Simulation summary

When O2Ti (space group Pn-3m) is calculated with the Bethe-Salpeter equation (on r²SCAN's bands), the BSE binding energy of the lowest singlet exciton is 0.509 eV, the energy of the lowest singlet exciton relative to the lowest triplet is 74.2 meV, the oscillator strength of the first bright exciton along its strongest polarization direction is 11.5 per nm³, the total oscillator strength of the lowest bright exciton is 11.47 per nm³, the energy of the first non-dark singlet exciton relative to the lowest singlet is 0.000 meV and the energy separation from S1 to the first bright excitonic state is 0.000 meV. Experimentally, O2Ti (P42/mnm) has an exciton binding of 0.004 eV (by wavelength-modulated optical absorption, on a single crystal).
We ran the Bethe-Salpeter equation (on r²SCAN's bands) on AcNaO2 (space group P21/c) (gap: HSE06) and found that its BSE binding energy of the lowest singlet exciton is 0.325 eV, its energy separation from S1 to the first bright excitonic state is 0.000 meV, its energy of the first non-dark singlet exciton relative to the lowest singlet is 0.000 meV, its total oscillator strength of the lowest bright exciton is 0.37 per nm³, its oscillator strength of the first bright exciton along its strongest polarization direction is 1.1 per nm³ and its energy of the lowest singlet exciton relative to the lowest triplet is 26.1 meV.
We ran the Bethe-Salpeter equation (on r²SCAN's bands) on B3H12NP2 (space group Amm2) and found that its BSE binding energy of the lowest singlet exciton is 0.939 eV, its energy separation from S1 to the first bright excitonic state is 0.000 meV, its energy of the first non-dark singlet exciton relative to the lowest singlet is 0.000 meV and its energy of the lowest singlet exciton relative to the lowest triplet is 479.2 meV.
We ran the Bethe-Salpeter equation (on r²SCAN's bands) on Ba3O6W (space group Fm-3m) and found that its BSE binding energy of the lowest singlet exciton is 0.926 eV, its energy of the lowest singlet exciton relative to the lowest triplet is 249.3 meV, its oscillator strength of the first bright exciton along its strongest polarization direction is 0.6 per nm³, its total oscillator strength of the lowest bright exciton is 0.61 per nm³, its energy of the first non-dark singlet exciton relative to the lowest singlet is 343 meV and its energy difference ΔE between the lowest bright exciton and the lowest singlet state is 343 meV.
We ran the Bethe-Salpeter equation (on r²SCAN's bands) on PbFCl-type BrCaH and found that its BSE binding energy of the lowest singlet exciton is 0.523 eV, its energy of the first non-dark singlet exciton relative to the lowest singlet is 44 meV and its energy of the lowest singlet exciton relative to the lowest triplet is 447.1 meV.
We ran the Bethe-Salpeter equation (on r²SCAN's bands) on Hg3O7S2 (space group C2/c) and found that its BSE binding energy of the lowest singlet exciton is 0.591 eV, its energy separation from S1 to the first bright excitonic state is 0.000 meV, its energy of the first non-dark singlet exciton relative to the lowest singlet is 0.000 meV, its total oscillator strength of the lowest bright exciton is 0.16 per nm³, its oscillator strength of the first bright exciton along its strongest polarization direction is 0.5 per nm³ and its energy of the lowest singlet exciton relative to the lowest triplet is 710.1 meV.
When BHN (space group P21/c) is calculated with the Bethe-Salpeter equation (on r²SCAN's bands), the BSE binding energy of the lowest singlet exciton is 1.105 eV, the energy of the lowest singlet exciton relative to the lowest triplet is 292.5 meV, the oscillator strength of the first bright exciton along its strongest polarization direction is 15.7 per nm³, the total oscillator strength of the lowest bright exciton is 5.25 per nm³, the energy of the first non-dark singlet exciton relative to the lowest singlet is 26 meV and the energy separation from S1 to the first bright excitonic state is 26 meV.
When Ca2RuC18H18Br6 (space group P-3) is calculated with the Bethe-Salpeter equation (on r²SCAN's bands), the BSE binding energy of the lowest singlet exciton is 1.748 eV and the energy of the lowest singlet exciton relative to the lowest triplet is 492.8 meV.
When pseudobrookite MgO5Ti2 is calculated with the Bethe-Salpeter equation (on r²SCAN's bands), the BSE binding energy of the lowest singlet exciton is 0.710 eV, the energy separation from S1 to the first bright excitonic state is 186 meV, the energy of the first non-dark singlet exciton relative to the lowest singlet is 186 meV, the total oscillator strength of the lowest bright exciton is 2.29 per nm³, the oscillator strength of the first bright exciton along its strongest polarization direction is 6.9 per nm³ and the energy of the lowest singlet exciton relative to the lowest triplet is 36.2 meV.
When Mg2Al3O6 (space group I-43m) (gap: G0W0) is calculated with the Bethe-Salpeter equation (on r²SCAN's bands), the BSE binding energy of the lowest singlet exciton is 0.739 eV, the energy difference ΔE between the lowest bright exciton and the lowest singlet state is 0.000 meV, the energy of the first non-dark singlet exciton relative to the lowest singlet is 0.000 meV, the total oscillator strength of the lowest bright exciton is 6.81 per nm³, the oscillator strength of the first bright exciton along its strongest polarization direction is 6.8 per nm³ and the energy of the lowest singlet exciton relative to the lowest triplet is 1219.9 meV.
When CdCN2 (space group P63/mmc) is calculated with the Bethe-Salpeter equation (on r²SCAN's bands), the BSE binding energy of the lowest singlet exciton is 0.438 eV, the energy of the first non-dark singlet exciton relative to the lowest singlet is 157 meV and the energy of the lowest singlet exciton relative to the lowest triplet is 42.2 meV.
We ran the Bethe-Salpeter equation (on r²SCAN's bands) on GeSe2 (space group I41/acd) and found that its BSE binding energy of the lowest singlet exciton is 0.149 eV, its energy separation from S1 to the first bright excitonic state is 111 meV, its energy of the first non-dark singlet exciton relative to the lowest singlet is 111 meV and its energy of the lowest singlet exciton relative to the lowest triplet is 27.5 meV.
We ran the Bethe-Salpeter equation (on r²SCAN's bands) on Ba2NNaO4W (space group P4mm) and found that its BSE binding energy of the lowest singlet exciton is 0.282 eV, its energy of the lowest singlet exciton relative to the lowest triplet is 5.1 meV and its energy of the first non-dark singlet exciton relative to the lowest singlet is 0.000 meV.
We ran the Bethe-Salpeter equation (on r²SCAN's bands) on Ba3NiO4 (space group I4/mmm) and found that its BSE binding energy of the lowest singlet exciton is 1.529 eV, its energy separation from S1 to the first bright excitonic state is 1120 meV, its energy of the first non-dark singlet exciton relative to the lowest singlet is 1120 meV, its total oscillator strength of the lowest bright exciton is 0.90 per nm³, its oscillator strength of the first bright exciton along its strongest polarization direction is 1.4 per nm³ and its energy of the lowest singlet exciton relative to the lowest triplet is 640.6 meV.
We ran the Bethe-Salpeter equation (on r²SCAN's bands) on HfTi3O8 (space group P-1) and found that its BSE binding energy of the lowest singlet exciton is 0.506 eV, its energy of the lowest singlet exciton relative to the lowest triplet is 50.2 meV, its oscillator strength of the first bright exciton along its strongest polarization direction is 2.0 per nm³, its total oscillator strength of the lowest bright exciton is 0.67 per nm³, its energy of the first non-dark singlet exciton relative to the lowest singlet is 0.000 meV and its energy difference ΔE between the lowest bright exciton and the lowest singlet state is 0.000 meV.
We ran the Bethe-Salpeter equation (on r²SCAN's bands) on O8SnTc2 (space group P-3) and found that its BSE binding energy of the lowest singlet exciton is 0.712 eV, its energy separation from S1 to the first bright excitonic state is 44 meV, its energy of the first non-dark singlet exciton relative to the lowest singlet is 44 meV, its total oscillator strength of the lowest bright exciton is 2.43 per nm³, its oscillator strength of the first bright exciton along its strongest polarization direction is 3.6 per nm³ and its energy of the lowest singlet exciton relative to the lowest triplet is 152.8 meV.